Calculated properties

Within r2SCAN, iron titanium nitride (FeTiN2) (Pmma) is found to have a rigidity modulus of 71 GPa and a modulus of elasticity in tension of 190 GPa.
Within r2SCAN, AuSbTe (P3m1) is found to have a volumetric mass density of 9.63 g/cm³, a ΔE vs. competing phases of 56 meV per atom, a cohesive energy of 2.83 eV/atom and an electronic density of states at the Fermi level N(EF) of 0.38 per eV per atom.
tin oxide (Sn5O6) (P2/c) was studied in r2SCAN+rVV10, where its volumetric mass density equals 6.32 g/cm³, its ΔE vs. competing phases equals 61 meV per atom and its cohesive energy equals 4.67 eV/atom.
Within r2SCAN, Ni2RuW3O12 (Cmm2) is found to have a magnetic moment per atom of 0.00 μB/atom.
cadmium titanium telluride (Cd14TiTe16) (P-421m) was studied in r2SCAN+rVV10, where its volume per atom equals 34.6 Å³ per atom.
Within r2SCAN, lanthanum silicide (La3Si4) (Immm) is found to have a volume per atom of 24.0 Å³ per atom.
Within r2SCAN+U+rVV10, MoSiO5 (P4/n) is found to have a volume per atom of 11.9 Å³ per atom.
CsNi20N4 (P4/mmm) was studied in r2SCAN, where its calculated energy band gap equals 0.00 eV.
Within RPBE against the same mixture relaxed again, calcium zinc oxide (Ca3ZnO4) (I-43m) (compare: mixture) is found to have an E_RPBE(compound) − E_RPBE(competing-phase mixture) of 77 meV per atom.
Within r2SCAN, niobium arsenide (NbAs) (Pmmn) is found to have a volume per atom of 17.4 Å³ per atom. In experiments on NbAs (I41md), the volume is 17.39 Å³/atom (diffraction).
Within r2SCAN, a (111) slab of molybdenum nitride (Mo3N) (Amm2) is found to have a surface energy per unit area of 2.79 J/m2.
intermetallic Co3Rh2Pd4 (Cmcm) was studied in r2SCAN, where its volumetric mass density equals 10.95 g/cm³, its cohesive energy equals 4.57 eV/atom and its electronic density of states at the Fermi level N(EF) equals 0.763 per eV per atom.
TaTe4S2 (P1) was studied in r2SCAN+rVV10, where its magnetic moment per atom equals 0.00 μB/atom.
titanium molybdenum antimonide (TiMo2Sb) (P4/nmm) was studied in r2SCAN, where its ΔEf equals -0.15 eV/atom.
MoO(PO4) (Cc) was studied in r2SCAN+U, where its volumetric mass density equals 3.96 g/cm³ and its ΔE vs. competing phases equals 6 meV per atom. As measured, MoO(PO4) (P4/n) has a density of 4.19 g/cm³ (single crystal, X-ray density, X-ray diffraction).
Within r2SCAN+rVV10, Ba4N2Cl (R-3m) is found to have an average surface energy γ_avg of the Wulff particle of 0.36 J/m2, an equilibrium morphology flatness of 1.1, an elongation of the equilibrium morphology of 1, a degree of sphericity of the equilibrium crystal habit of 0.87 and a formation energy of a 5 nm nanoparticle of -1.127 eV/atom.